Simulation summary

Formula & Symmetry & Case & Theory & Remark & Maximum zone-center phonon frequency (no LO-TO splitting) [cm⁻¹] & experimental value \\
\hline
Ti6MgAlC2 & P4/mmm & - & MACE-MPA-0 (machine-learned potential) & without LO-TO splitting & 547 & - \\
PtSiCSn & R3m & at 8 GPa & r2SCAN+rVV10 & without LO-TO splitting & 812 & - \\
InGa2As3 & Imm2 & - & PBEsol & without LO-TO splitting & 259 & - \\
CuAlTi$_{2}$O$_{6}$ & R3 & under biaxial strain of -2.25% in the (0001) plane & PBEsol & without LO-TO splitting & 737 & - \\
SrCuP & P63/mmc & - & r2SCAN & without LO-TO splitting & 263 & - \\
LaNiCoGe2 & I-4m2 & - & PET-OMat-S (machine-learned potential) & without LO-TO splitting & 246 & - \\
filled skutterudite LaRu4As12 & Im-3 & - & PET-OMAD-S (machine-learned potential) & without LO-TO splitting & 260 & - \\
NbMoTe3 & P21/m & - & PET-MAD-S 1.6 (machine-learned potential) & without LO-TO splitting & 260 & - \\
ZrS2 & - & sheet, +1.5% uniaxial strain along a shortest lattice vector, other dimensions held & GFN1-xTB (tight binding) & without LO-TO splitting & 277 & - \\
ordered Ge$_{0.5}$Si$_{0.5}$O$_{2}$ & Cmmm & - & PBEsol & without LO-TO splitting & 871 & - \\
Ti3Hf2C2N3 & Cm & - & SevenNet-0 (machine-learned potential) & without LO-TO splitting & 665 & - \\
Cu2O & Pn-3m & +4.5% shear strain between [001] and [110] & PBE & without LO-TO splitting & 613 & unstrained Cu2O (Pn-3m): highest zone-centre phonon = 79 meV (Γ4- (Γ15-) mode) \\
HfGeO$_{4}$ & Cmmm & - & PBE+U & without LO-TO splitting & 770 & - \\
Li$_{2}$La & Fd$\bar{3}$m & - & WC & without LO-TO splitting & 373 & - \\
Na$_{2}$YTe$_{2}$F & Cmmm & - & SevenNet-0 (machine-learned potential) & without LO-TO splitting & 162 & - \\
ordered Hg$_{0.5}$Zn$_{0.5}$Se & P2 & - & MACE-MPA-0 (machine-learned potential) & without LO-TO splitting & 233 & - \\
zinc blende InAs & F$\bar{4}$3m & - & GFN1-xTB (tight binding) & without LO-TO splitting & 228 & highest zone-centre phonon = 218.7 cm⁻¹ (zinc blende, 300 K, micro-Raman backscattering) \\
PtAl$_{2}$ & Fm$\bar{3}$m & using the PtIn$_{2}$ cell parameters & RPBE & without LO-TO splitting & 146 & - \\
ordered PbS$_{0.5}$Se$_{0.5}$ & R$\bar{3}$m & at a pressure of 3 GPa & PET-OMat-S (machine-learned potential) & without LO-TO splitting & 196 & - \\
HfS2 & - & sheet & PBE & without LO-TO splitting & 316 & - \\
Gd$_{3}$TiC & Pm$\bar{3}$m & - & SevenNet-0 (machine-learned potential) & without LO-TO splitting & 347 & - \\
HgZn3S4 & Pm & - & r2SCAN & without LO-TO splitting & 340 & - \\
Ni$_{3}$Cu$_{3}$Sb$_{2}$ & Pmm2 & - & PET-OMat-S (machine-learned potential) & without LO-TO splitting & 228 & - \\
PbGe$_{7}$ & Pmm2 & - & PBE & without LO-TO splitting & 265 & - \\